Computed values

## Cu2ScSi2 (space group I4/mmm)
DFT (PBEsol) results
energy of formation: -0.56 eV per atom

## β-LiAl (space group Fd-3m), -1.5% uniaxial strain along [111]
DFT (PBEsol) results
lattice constant a: 6.296 Å
density: 1.806 g/cm³
mean distance to the nearest neighbour: 2.692 Å
shortest distance from Li to its first shell of neighbours: 2.686 Å
longest distance from Li to its first shell of neighbours: 2.739 Å
mean transverse strain: 0.174 %
experiment: unstrained LiAl (δ (B32), Fd-3m): a = 6.38 Å; unstrained LiAl (δ, cubic, Fd-3m): density 1.725 g/cm³

## K5Na3S4 (space group P-43m)
DFT (PBEsol) results
remark: doubtful
hole mass (harmonic mean over directions): 4.277 m_e

## omega-phase titanium, -0.5% biaxial strain in the (0001) plane
MEAM (force field) results
volume: 17.6 Å³ per atom
experiment: unstrained Ti (P63/mmc): volume 17.66 Å³/atom (diffraction)

## zinc silicon nitride (ZnSiN2) (space group R-3m), -1.6% biaxial strain in the (0001) plane
DFT (PBEsol) results
hole mass (harmonic mean over directions): 0.658 m_e
shear modulus (Hill average): 138.4 GPa
Young's modulus (Hill average): 356.7 GPa
elastic constant C11: 615.6 GPa
elastic constant C12: 153.6 GPa

## hcp La (space group P63/mmc), -1.5% biaxial strain in the (10-10) plane
WC results
density of states within about 0.2 eV of the Fermi level: 1.826 states/eV per atom

## InCuAu (space group F-43m), on the lattice of AuAgIn
PBE+SOC results
density of states within about 0.2 eV of the Fermi level: 0.426 states/eV per atom
mean Fermi velocity: 9.982 10⁵ m/s

## Li2CN2 (space group I4/mmm), +3.6% shear strain between [100] and [001]
HSE06@PBE results
computed band gap: 4.85 eV

## delafossite copper(I) gallium oxide (space group R-3m), +1.2% uniaxial strain along [0001]
MS2 results
mean electron mass: 0.46 electron masses

## Tl3Ca (space group Pm-3m)
r2SCAN+rVV10 results
density of states within about 0.2 eV of the Fermi level: 0.508 states/eV per atom
mean Fermi velocity: 9.477 10⁵ m/s

## Ti2NbCN2 (space group P3m1)
DFT (PBEsol) results
remark: without LO-TO splitting
top optical phonon: 662 cm⁻¹

## AuAg (space group P4/mmm)
WC results
remark: doubtful: it includes the strain energy of another functional's geometry
energy of mixing from Au and Ag in the Fm-3m structure: -63.11 meV/atom